DFT results

r2SCAN+rVV10 run on Cs6BiSbTe6 (R3m) finished: mean electron mass = 0.54 electron masses
HISS run on Mg₅Pt₃ (101) surface (No. 140), 11.7 Å thick film finished: calculated band gap = 0.00 eV
vdW-DF2 run on Zn5S2SeTe2 (I-4m2), neutral S vacancy, 30-atom cell, from the pure elements (remark: doubtful: it includes the strain energy of another functional's geometry) finished: defect formation energy = 2.80 eV
HSE06 run on YSeO3F (P21/c) finished: lattice constant a = 6.584 Å, lattice constant b = 6.958 Å, lattice constant c = 7.224 Å, β of the conventional cell = 98.54 ° [experiment: a = 6.577, b = 6.897, c = 7.173 Å (on the paper's own axes)]
HSE06+D3 run on ScOCl (No. 59), two-dimensional crystal, 1L (remark: doubtful: two programs disagree under rVV10) finished: hole mass (harmonic mean over directions) = 1.765 m_e
HSE06 run on La3PdZn (C2/m), (100) surface, 8.2 Å film finished: calculated band gap = 0.00 eV
LDA run on TiTaNbIr (F-43m), (110) surface, 11.2 Å film (remark: doubtful: it includes the strain energy of another functional's geometry) finished: surface energy = 2.99 J/m²
r²SCAN run on RbTlI2 (R-3m), Pb substituting for Tl, 1 in 7 finished: net spin moment of the cell = 1 μB, largest spin moment on one atom = 0.504 μB
r²SCAN run on Co₂Ni₃Cu₂ (No. 107), neutral cobalt vacancy (next to 4 Co and 8 Ni), 35 atoms per supercell finished: mean outward shift of the defect site's first shell of neighbours = -0.034 Å, largest shift of a host atom = 0.062 Å
PBEsol run on In₃AlN₂P₂ (No. 156), neutral phosphorus vacancy (next to 3 Al and 1 In), 32 atoms per supercell finished: density of states within about 0.4 eV of the Fermi level = 0.158 states/eV per atom
r²SCAN run on ordered Ta₀.₅Nb₀.₅Pt₇ (No. 123), neutral tantalum antisite on the platinum site (site 4 of 5), 32 atoms per supercell finished: density of states within about 0.4 eV of the Fermi level = 0.730 states/eV per atom
PBEsol run on Zr₂Ta₂WC₅ (100) surface (No. 12), 18.4 Å thick film finished: density of states within about 0.2 eV of the Fermi level = 0.309 states/eV per atom
MVS run on ordered InP₀.₄As₀.₆ (100) surface (No. 119), 6.4 Å thick film finished: calculated smallest direct gap = 1.415 eV [experiment: InP0.4As0.6 (alloy, F-43m): band gap = 0.79 eV (film, 77 K, photoluminescence)]
r²SCAN run on rock-salt PuSe, hafnium at the plutonium position, site fraction 1/16 finished: substitution energy = 2.78 eV
rev-vdW-DF2 run on Pt₅Sn₂ (No. 123), bismuth at the tin position (12-fold site), 25% Bi doping finished: density of states within about 0.4 eV of the Fermi level = 0.380 states/eV per atom
HSE06 run on CaBi2ZrO6 (R3), neutral O vacancy (2-fold site), 30-atom cell, from the pure elements finished: defect formation energy = 4.50 eV
r²SCAN run on corundum-type Mg₄Nb₂O₉ finished: calculated band gap = 4.13 eV
r²SCAN run on Ta₃WRu₂ (No. 123), neutral ruthenium antisite on the tantalum site (14-fold site), relative to the pure elements, supercell of 24 atoms finished: defect formation energy = 1.27 eV
SOGGA run on Cu2B2S2TeSe (C2) finished: mean electron mass = 0.42 electron masses
HISS run on CuBiO2 (C2/m), (010) surface, 3.6 Å film finished: ionization potential = 6.00 eV
PET-OMat-S (machine-learned potential) run on La₃PdCu₃ (No. 44), neutral copper vacancy (next to 2 Cu), relative to the pure elements, supercell of 35 atoms finished: defect formation energy = 0.75 eV
PET-OMat-S (machine-learned potential) run on ordered MgSe₀.₅Te₀.₅ (No. 122) finished: bulk modulus = 40 GPa
r²SCAN run on Yb₅Si₃ (No. 193) (remark: doubtful) finished: energy of formation = -0.60 eV per atom [experiment: formation enthalpy = -386.4 kJ/mol (298 K, Knudsen effusion mass spectrometry and weight loss)]
r²SCAN run on Al₃GaSbAs₃ (No. 160) finished: density = 4.229 g/cm³, mean distance to the nearest neighbour = 2.495 Å, lattice constant a = 8.207 Å, lattice constant c = 10.04 Å, mean distance from Sb to its 4 nearest neighbours = 2.603 Å, mean distance from As to its 4 nearest neighbours = 2.483 Å